Calculated properties

MgHg4Te5 (space group #119), temperature: 300 by HSE06 -> share of the heat-carrying phonons' scattering that is by four-phonon collisions at 300 K by the Boltzmann equation in HSE06 36.4 %, free path beyond which half of the heat is carried at 300 K by the Boltzmann equation in HSE06 46.2 nm
Zr3Ni4As4 (space group Immm), spin-orbit: if heavy by r²SCAN with the coupling to phonons -> Sommerfeld coefficient γ in r2SCAN, with any correction for spin-orbit coupling 12.87 mJ/(mol K²)
RbNb3O6(TeO3)2 (space group Pbcm) by r²SCANh -> static dielectric constant 21.1
CaV3O8 (space group #11) by r²SCANh -> volume 12.5 Å³/atom
MgZnTe2 (space group #122) by r²SCAN+rVV10 -> bulk modulus 45 GPa
CaSc2Te4 (space group #12) by HSE06 -> calculated band gap 1.11 eV
BaSn3O4 (space group #190) by Boltzmann equation in r²SCAN -> share of the lattice thermal conductivity that is tunnelling between modes at 300 K by the Boltzmann equation in r2SCAN 5.13 %, ratio of the best direction's lattice thermal conductivity to the worst's at 300 K by the Boltzmann equation in r2SCAN 3.72, lattice thermal conductivity in r2SCAN at 300 K in the worst direction 1.85 W/(m K), mean width of the phonons, as a share of their frequency, at 300 K by the Boltzmann equation in r2SCAN 2.62 %, mean lattice thermal conductivity at 300 K by the Boltzmann equation in r2SCAN 3.53 W/(m K)
Bi2AsTe (space group #166) by r²SCAN+rVV10 -> calculated band gap 0.00 eV
Ta3Ru4Cu (space group #47) by Eliashberg theory (on r²SCAN's linear response, with PBEsol's spin-orbit correction) -> Sommerfeld coefficient γ in r2SCAN, with any correction for spin-orbit coupling 6.37 mJ/(mol K²), superconducting temperature by anisotropic Eliashberg theory in r2SCAN, with any correction for spin-orbit coupling 0.0 K, electron-phonon coupling λ 0.23, superconducting temperature by isotropic Eliashberg theory 0.0 K, product of λ and the phonons' mean square energy in r2SCAN, with any correction for spin-orbit coupling 81 meV², logarithmic mean energy of the phonons that couple in r2SCAN, with any correction for spin-orbit coupling 16.6 meV
MnInAlS4 (space group Pnma) by r²SCAN, with PBEsol+U's ε∞ -> highest vibration at Γ, with the longitudinal shift 511 cm⁻¹, largest principal refractive index 2.73
Li3Ni5O10 (space group #2) by r²SCAN+U -> formation energy -1.25 eV/atom
Zn4O3S (space group #160) by r2SCAN -> volume 13.5 Å³/atom
Ga8SbAs7 (space group #216) by r²SCAN with independent particles and G0W0's gap -> spread of the onset of absorption between polarisations 0.00 eV, electronic permittivity by independent particles 11.19, limiting solar efficiency of a film 30 nm thick 7.2 %, absorption coefficient at 589 nm 5.02 per μm
B2 FeCo (space group Pm-3m) by r²SCAN+rVV10 -> volume 11.3 Å³/atom [experiment: volume = 11.66 Å³/atom (diffraction)]
CaCdZn2Se4 (space group I-42m) by r²SCAN+rVV10 -> lattice thermal conductivity along a at 300 K by the Boltzmann equation in r2SCAN 2.84 W/(m K), lattice thermal conductivity along b at 300 K by the Boltzmann equation in r2SCAN 2.84 W/(m K), lattice thermal conductivity along c at 300 K by the Boltzmann equation in r2SCAN 1.90 W/(m K), free path beyond which half of the heat is carried at 300 K by the Boltzmann equation in r2SCAN 16.6 nm, mean lattice thermal conductivity with one isotope of each element at 300 K by the Boltzmann equation in r2SCAN 2.56 W/(m K), share of the heat-carrying phonons' scattering that is by four-phonon collisions at 300 K by the Boltzmann equation in r2SCAN 16.2 %
Cs3Ag7 (space group #65) by r2SCAN -> product of λ and the phonons' mean square energy in r2SCAN, with any correction for spin-orbit coupling 20 meV², logarithmic mean energy of the phonons that couple 6.3 meV
Bi24Sb2O41 (space group #16) by r2SCAN -> magnetic moment 0.00 μB/atom
La2SnO2 (space group #139) by r2SCAN -> bulk modulus 57 GPa
Ba12Ga3O4 (space group #204) by r²SCAN+rVV10 -> formation energy -1.34 eV/atom
pyrite-type MgTe2 (space group Pa-3) by DD-r²SCANH with spin-orbit coupling -> excess of the least direct gap over the band gap by DD-r2SCANH 0.00 eV
HfV2O6 (space group #12) by r²SCAN+U -> largest atomic moment 0.73 μB, magnetisation 0.00 T, lead of parallel spins over the best other order -1 meV per magnetic atom
Sr4PdO6 (space group #167) by AMSET without the carriers' screening of phonons (r²SCAN's bands fitted to HSE06's, with spin-orbit coupling) -> share of polar phonons in the pure crystal's scattering of holes at 900 K 99 %, ratio of the best axis's peak power factor with holes at 900 K by AMSET to the worst axis's at that doping 1.4, peak power factor with holes at 900 K by AMSET along the best axis 1.5 μW/(cm K²), conductivity with 10¹⁹ holes per cm³ at 900 K by AMSET 0.00 S/cm, mobility with 10¹⁹ holes per cm³ at 900 K by AMSET 0.0 cm²/(V s)
Hf2AlC MAX phase (space group P63/mmc) by r²SCAN, from the optical spectrum -> plasma energy of the free electrons 4.32 eV
Cu2ZnSiTe2Se2 (space group #5) by strained cells' levels (r²SCAN, without spin-orbit coupling) -> electrons' deformation potential 5.5 eV
Ca2InPN4 (space group P21), start: r²SCAN by G0W0@r²SCAN -> least direct gap by G0W0 from r2SCAN 3.20 eV, excess of the least direct gap over the band gap by G0W0 from r2SCAN 0.02 eV
PtGaO4 (space group #109) by r2SCAN -> density 8.71 g/cm³, energy above competing phases 34 meV/atom, cohesive energy 4.43 eV/atom, states at Fermi level 0.14 per eV per atom
CaBi4O9 (space group Cmc21), temperature: 300 by r2SCAN -> lattice thermal conductivity in its best direction at 300 K by the Boltzmann equation in r2SCAN 2.59 W/(m K), mean lattice thermal conductivity with one isotope of each element at 300 K by the Boltzmann equation in r2SCAN 1.93 W/(m K), share of the heat-carrying phonons' scattering that is by four-phonon collisions at 300 K by the Boltzmann equation in r2SCAN 12.1 %, free path beyond which half of the heat is carried at 300 K by the Boltzmann equation in r2SCAN 9.5 nm, lattice thermal conductivity along a at 300 K by the Boltzmann equation in r2SCAN 1.17 W/(m K), lattice thermal conductivity along b at 300 K by the Boltzmann equation in r2SCAN 2.03 W/(m K)
Ca3SnTe4 (space group R-3m), temperature: 600, bands: hse06, carriers: holes, doping: 19 by strained cells' stresses (r²SCAN) -> longitudinal modulus, as AMSET was given it 75 GPa
Zr4AgIn3 (space group #139), (001) slab by r2SCAN -> surface energy 1.70 J/m2
Zr8C3O2 (space group #12) by r2SCAN -> phonon-limited resistivity at 300 K along the best direction in r2SCAN, with any correction for spin-orbit coupling 63.43 μΩ cm
Cu2BeGeTe4 (space group #82) by r2SCAN -> bulk modulus 57 GPa
AlGeTe3 (space group #162) by HSE06+D3 -> volume 27.7 Å³/atom